DFT results

wurtzite-derived Zn3MoN4 (face: (1 0 0)) was studied in a search for surface states (r2SCAN), where its calculated part of the gap that surface states fill equals 0.55 eV, its calculated reach of filled surface states into the gap equals 0.54 eV and its calculated reach of empty surface states into the gap equals 0.01 eV.

Within r²SCAN, YCrTeO6 (space group P-31c) is found to have a net moment of 0.00 μB per atom.

Sc5BSe4 (space group I4/m) was studied in r²SCAN, where its energy of formation equals -1.63 eV per atom.

Ho3GaO6 (space group Cmc21) was studied in r²SCAN, where its bulk modulus equals 160 GPa.

MgCdSn2P4 (space group I-4) was studied in r²SCAN, where its bulk modulus equals 64 GPa.

The (121) facet of Tm2AlSi2 (space group Immm) was studied in RPA, on RPBE's structures, where its adsorption energy of CO in the RPA equals -0.73 eV.

Within G₀W₀@r2SCAN, ordered AuTe0.5S0.5 (space group Cm) (start: r²SCAN) is found to have a least direct gap by G0W0 from r2SCAN of 1.63 eV and an excess of the least direct gap over the band gap by G0W0 from r2SCAN of 1.17 eV.

Within HSE, triclinic NiV2O6 is found to have a calculated least direct gap of 3.18 eV.

Within the study of adsorption in BEEF-vdW (on RPBE's structures), the (0001) surface of Pd2Si (space group P-62m) (slab: large) is found to have a spread of the adsorption energy of H over BEEF-vdW's ensemble of 0.12 eV, a spread of the adsorption energy of O over BEEF-vdW's ensemble of 0.20 eV and a spread of the adsorption energy of H less that of O over BEEF-vdW's ensemble of 0.23 eV.

ZrSnSe4 (space group P2/m) was studied in HSE, where its calculated band gap equals 0.23 eV.

Within r²SCAN, the (107) facet of PrEu2 (space group I4/mmm) is found to have a surface energy of 0.62 J/m².

The (0001) surface of PdAu4 (space group R-3m) (slab: large) was studied in RPBE, where its adsorption energy of H by RPBE equals 0.32 eV, its adsorption energy of S by RPBE equals 0.027 eV and its adsorption energy of H less that of S by RPBE equals 0.29 eV.

α-CoV2O6 was studied in r2SCAN+U+rVV10, where its volume equals 10.8 Å³ per atom. As measured, CoV2O6 (C2) has a volume of 11.12 Å³/atom (diffraction).

BaAg2Te2 (space group Pnma) was studied in r2SCAN+rVV10, where its density equals 6.81 g/cm³, its energy above competing phases equals -23 meV/atom and its cohesive energy equals 3.63 eV/atom.

Within r²SCAN, the (10-11) facet of BaBi2O6 (space group P-31m) (on: cation) is found to have an adsorption energy of H2O on a metal or metalloid ion of -0.97 eV, an adsorption energy of NH3 on a metal or metalloid ion of -0.99 eV and an adsorption energy of H2O on a metal or metalloid ion less that of NH3 of 0.02 eV.

Within r2SCAN+rVV10, TiMoTc2 (space group Fm-3m) is found to have a volume of 14.7 Å³ per atom.